Simulation summary

Task: estimate the r2SCAN result for monoclinic SrCuGaF6 [#5].
Answer: average volume per atom 14 Å3/atom

Task: estimate the HSE06 result for tetragonal CeFe2Ge2 [#139].
Answer: calculated electronic band gap 0.0 eV
Experiment gives it a band gap of 0 eV (a metal, no gap).

Q: What does r2SCAN give for rhombohedral Zr2CO [#166]?
A: The width of the hyperbolic region is 0.60 eV and the mean imaginary dielectric constant ε₂ due to interband transitions at wavelengths of 800 to 2500 nm is 18.

Q: What does r2SCAN give for orthorhombic NiAlS2 [#24]?
A: The calculated min. direct gap is 0.36 eV.